Computed values

Formula	Symmetry	Method	Result	experimental value
E-phase TiNiSi	-	r2SCANh	volume 12.8 Å^3/atom	volume 13.19 Å³/atom (diffraction)
C4O2S4	P21/c, #14	r2SCAN+D4	Raman shift of the strongest line above 50 cm⁻¹ 53 cm-1; Raman efficiency of the most intense line above 50 cm⁻¹ 482.7 10⁻⁹ per cm and steradian; total Raman efficiency S_tot for shifts above 50 cm⁻¹ without LO lines 2463.3 10⁻⁹ per cm and steradian; strongest-peak-to-total Raman area ratio A_peak/A_total 20 %; frequency of the highest optical mode at q = 0 neglecting LO–TO splitting 1709 cm-1	-
RuSeS	Pca21, #29	r2SCAN	volume 16.3 Å^3/atom	-
BaCdSe2	I4/mcm, #140	r2SCANh	calculated VBM–CBM gap 2.43 eV	-